Calculated properties

When Y₃TlZnP₄ (P4̄3m) (-1.6% biaxial strain in the (001) plane) is calculated with GGA-PBE, the volume is 29.9 Å³ per atom.
When CePbIn₂O₆ (R32) is calculated with SevenNet-0 (machine-learned potential), the volume is 14.4 Å³ per atom.
We ran MACE-MPA-0 (machine-learned potential) on ScBi2AlO6 (R3) (remark: doubtful: it relaxed to a cell whose proportions differ from the given one's by over 8%) and found that its volume is 17.7 Å³ per atom.
When Ga₃Al (I4/mmm) is calculated with GGA-PBE, the volume is 18.3 Å³ per atom.
In the lab, unstrained Mn3TeO6 (R-3) shows a volume of 12.11 Å³/atom (293 K, diffraction). When Mn3TeO6 (R-3) (+2% biaxial strain in the (0001) plane) is calculated with GGA-PBE (remark: not the ground state), the volume is 12.7 Å³ per atom.
We ran SevenNet-0 (machine-learned potential) on Al₂SnO₅ (Cmcm) and found that its volume is 11.3 Å³ per atom.
When InGaP₂ (P3m1) is calculated with PBE+D3(BJ), the volume is 23.0 Å³ per atom.
When CdSO₃ (P2₁/m) is calculated with SevenNet-0 (machine-learned potential) (remark: doubtful: it relaxed to a cell whose proportions differ from the given one's by over 8%), the volume is 13.7 Å³ per atom.
We ran GGA-PBEsol on Li₂NF (P6̄m2) (at 5 GPa) and found that its volume is 8.2 Å³ per atom.
We ran GGA-PBEsol on Pb₂HfTiO₆ (P4/mmm) (at 9 GPa) and found that its volume is 12.5 Å³ per atom.
We ran GGA-PBEsol on LiCo₂Sn (Fm3̄m) and found that its volume is 12.5 Å³ per atom.
We ran GFN1-xTB (tight binding) on Al₅P₃As₂ (R3m) and found that its volume is 21.5 Å³ per atom.
We ran PET-MAD-S 1.6 (machine-learned potential) on PbCd₃Se₄ (R3m) and found that its volume is 31.2 Å³ per atom.
When Ca3BN2Br3 (R32) is calculated with GGA-PBEsol, the volume is 24.1 Å³ per atom.
When HgZn3S2Te2 (P3m1) is calculated with GGA-PBEsol, the volume is 25.1 Å³ per atom.
In experiments on HfRu (Pm-3m), the volume is 16.77 Å³/atom (diffraction). When B2 HfRu (Pm-3m) is calculated with GGA-PBEsol, the volume is 16.5 Å³ per atom.
When Zr3Mo3C4Si2 (P-3m1) is calculated with GGA-PBE, the volume is 13.4 Å³ per atom.
In the lab, unstrained Zr3GeO8 (I-42m) shows a volume of 10.91 Å³/atom (diffraction). When Zr3GeO8 (I-42m) (+0.8% biaxial strain in the (001) plane) is calculated with GGA-PBEsol, the volume is 11.0 Å³ per atom.
Measurements on W (Im-3m) find a volume of 15.85 Å³/atom (298 K, diffraction). When face-centered cubic W is calculated with EAM (force field), the volume is 13.6 Å³ per atom.
We ran EAM (force field) on Fe2Co2PtNi (P4mm) (-1.2% biaxial strain in the (001) plane) and found that its volume is 11.4 Å³ per atom.
When Ge₂BiGa₃Se₈ (C222) is calculated with LDA, the volume is 23.0 Å³ per atom.
When NbMoSe₂S₂ (P3m1) is calculated with GFN1-xTB (tight binding), the volume is 17.6 Å³ per atom.
When TaNbC (P3m1) (+1.2% uniaxial strain along [1-100]) is calculated with GGA-PBE, the volume is 14.1 Å³ per atom.
We ran GGA-PBE on La₃AgGeS₇ (P6₃) (-2% biaxial strain in the (0001) plane) and found that its volume is 23.0 Å³ per atom.
We ran GGA-PBEsol on Pb₂ZrTiO₆ (I4/m) and found that its volume is 13.0 Å³ per atom.
We ran GGA-PBE on Fe₄AsP (P4mm) and found that its volume is 12.1 Å³ per atom.
We ran WC on Si₂GeO₆ (C222) and found that its volume is 14.6 Å³ per atom.
Experiment gives TlSbTe2 (R-3m) a volume of 32.93 Å³/atom (diffraction). When TlSbTe₂ (R3̄m) is calculated with GGA-PBE, the volume is 34.8 Å³ per atom.
In experiments on Na2SO4 (Fddd), the volume is 12.67 Å³/atom (diffraction). When thenardite (Na₂SO₄) (Fddd) is calculated with LDA, the volume is 11.8 Å³ per atom.
We ran PET-OMAD-S (machine-learned potential) on SrBiNO₂ (I4/mcm) (at 2.5 GPa) and found that its volume is 14.5 Å³ per atom.
When ZrNbNi₂ (Pm) is calculated with GGA-PBEsol, the volume is 15.1 Å³ per atom.
When Mo2SeTe3 (P3m1) (-1.6% uniaxial strain along [0001]) is calculated with rev-vdW-DF2, the volume is 23.7 Å³ per atom.